Benchmark for AuCu3-type PuPt3

Band gap. Calculations give 0.00 eV with r2SCAN+SOC, 0.00 eV with LDA (VWN), 0.00 eV with HSE06, 0.00 eV with HSE12s, 0.00 eV with AM05, 0.00 eV with r2SCAN, 0.00 eV with PBE and 0.00 eV with PBEsol. Experiment gives 0 eV (AuCu3 type, metallic, no gap).

Volume. Calculations give 17.72 Å³/atom with r2SCAN, 17.78 Å³/atom with SevenNet-l3i5 (machine-learned potential), 18 Å³/atom with PBE and 16.95 Å³/atom with PBEsol. Experiment gives 17.29 Å³/atom (diffraction).

Formation energy. Calculations give -0.692 eV/atom with PBE, -0.874 eV/atom with r2SCAN and -0.518 eV/atom with SevenNet-l3i5 (machine-learned potential). Experiment gives -219 kJ/mol, or -0.568 eV/atom (formation enthalpy, 298 K, Knudsen effusion mass spectrometry).